DFT results

compound & symmetry & system & experiment & functional & remark & result \\
\hline
Pb3ZrTi2O9 & Pmm2 & - & - & DFT (r2SCAN) & - & computed largest energy gap near the Fermi level 2.463 eV; computed gap between the highest occupied and lowest unoccupied levels 2.463 eV \\
MoAl12 (001) & Im-3, no. 204 & film 3.8 angstroms in thickness & - & DFT-PBEsol & doubtful & DOS within ~0.2 eV of EF 0.689 states/eV per atom \\
HfMoN2 & P-6m2, no. 187 & - & - & DFT-PBEsol & - & θD^el 504.8 K \\
pyrite-type palladium diselenide (111) & - & film 7.3 angstroms in thickness & - & DFT (r2SCAN) & - & DOS within ~0.2 eV of EF 0.653 states/eV per atom \\
ordered In0.375Ga0.375Al0.25N & Cm, no. 8 & - & - & r²SCAN+rVV10 & - & average electron effective mass 0.14 m₀ \\
TaWMo2P4 & Pmm2, no. 25 & - & - & DFT (r2SCAN) & - & DOS within ~0.4 eV of EF 0.358 states/eV per atom \\
Ti2NbN3 & Immm & (010) surface, 8.6 Å film & - & rVV10 & - & DOS within ~0.2 eV of EF 0.576 states/eV per atom \\
ZrTiTe4 & P2/m & - & - & DFT (LDA) & - & cell volume per atom 27 Å3/atom \\
ordered Sc0.5Ga0.5N & R-3m, no. 166 & S-for-N substitution (S_N), 1-in-14 replacement & - & RPBE & doubtful: it includes the strain energy of another functional's geometry & ΔE_sub 1.8 eV \\
Ba2IrO4 (001) & I4/mmm, no. 139 & film 13.1 angstroms in thickness & - & DFT (r2SCAN) & - & DOS within ~0.2 eV of EF 0.470 states/eV per atom \\
orthorhombic perovskite barium zirconium trisulfide & - & - & - & PET-OMAD-S (machine-learned potential) & - & cell volume per atom 24 Å3/atom \\
CdBe3S3Se & P3m1, no. 156 & Sb-for-S substitution (Sb_S) (site 1 of 3), 1-in-12 replacement & - & DFT (r2SCAN) & - & length of lattice vector a 3.636 Å; lattice parameter c 12.53 Å; average distance from the impurity site to its closest neighbour 2.367 Å; relative change in mean atomic volume 1.832 % \\
NiCuAl2 (010) & Cm, no. 8 & film 8.7 angstroms in thickness & - & BLYP & doubtful: it includes the strain energy of another functional's geometry & specific surface energy 1.2 J/m^2 \\
Se (elemental selenium) & P3121, no. 152 & I substitutional (I_Se), 1-in-27 replacement & - & PBE+D3(BJ) & - & length of lattice vector a 4.064 Å; lattice parameter c 5.239 Å; mean distance between the dopant and its 2 nearest neighbours 2.818 Å; relative change in mean atomic volume 1.776 % \\
Li2WO4 (dilithium tungstate) & Fd-3m, no. 227 & vanadium-for-W substitution, 1-in-4 replacement & - & PBE+U & - & M_tot per cell 1 μB; largest atomic spin magnetic moment 0.214 μB \\
t-hafnium dioxide (100) & - & film 7.1 angstroms in thickness & - & DFT (r2SCAN) & doubtful: it includes the strain energy of another functional's geometry & specific surface energy 1.3 J/m^2 \\
thenardite (anhydrous sodium sulfate) & - & (001) face, film 15.6 angstroms in thickness & - & DFT (LDA) & - & ionization energy 7.1 eV \\
VCr3 & Fm-3m, no. 225 & - & - & BLYP & doubtful & mixing enthalpy (reference states: V and Cr, both in space group Im-3m) -64.96 meV atom⁻¹ \\
Hf5SiN8 & R-3m, no. 166 & - & - & SevenNet-l3i5 (machine-learned potential) & - & bulk modulus B 204 GPa \\
Tc3Ni & Pm-3m & - & - & MACE-MPA-0 (machine-learned potential) & - & cell volume per atom 14 Å3/atom \\
ordered K0.5Li0.5NbO3 & P1, no. 1 & Ti-for-Nb substitution (Ti_Nb) (3-fold site), 1-in-6 replacement & - & DFT-PBE & doubtful & length of lattice vector a 5.342 Å; lattice parameter c 6.978 Å \\
full-Heusler VMn2Al (110) & - & film 4.1 angstroms in thickness & - & DFT-PBEsol & doubtful & E_vac − EF 4.6 eV \\
CO2 & P3121 & (0001) surface, 7.7 Å film & - & DFT (r2SCAN) & - & computed band gap Eg 6.0 eV \\
β-Si3N4 & P63/m & - & Si3N4 (cubic spinel, Fd-3m): band gap 4.8 eV (powder, soft X-ray absorption and emission spectroscopy) & HSE06@PBE & - & computed lowest direct band-gap energy E_dir 6.116 eV \\
CoNiSi4 (100) & Pmmn, no. 59 & film 7.5 angstroms in thickness & - & MACE-MPA-0 (machine-learned potential) & - & specific surface energy 1.4 J/m^2 \\
ordered Sn0.5Ge0.5Te (110) & P4/mmm, no. 123 & film 12.2 angstroms in thickness & - & DFT-PBEsol & - & ionization energy 4.2 eV \\
Ca6AuMg (100) & C2/m, no. 12 & film 17.7 angstroms in thickness & - & DFT-PBE & - & DOS within ~0.2 eV of EF 1.012 states/eV per atom \\
NbWS4 & P-6m2 & - & - & rVV10 & - & length of lattice vector a 3.291 Å; lattice parameter c 12.34 Å \\
Al2In4Te3Se3 & - & sheet & - & PBE+D3(BJ) & doubtful & ionization energy 5.3 eV \\
TiNbSi4 & Amm2 & - & - & DFT-PBEsol & - & DOS within ~0.2 eV of EF 0.419 states/eV per atom \\
ordered Sn0.5Ge0.5 & R-3m, no. 166 & neutral O at an interstitial site (O_i), simulation box of 28 atoms & - & DFT-PBE & - & DOS within ~0.4 eV of EF 0.070 states/eV per atom \\
CuPt-ordered In0.5Al0.5P (11-20) & R3m, no. 160 & film 8.0 angstroms in thickness & - & DFT-PBEsol & - & ionization energy 5.5 eV \\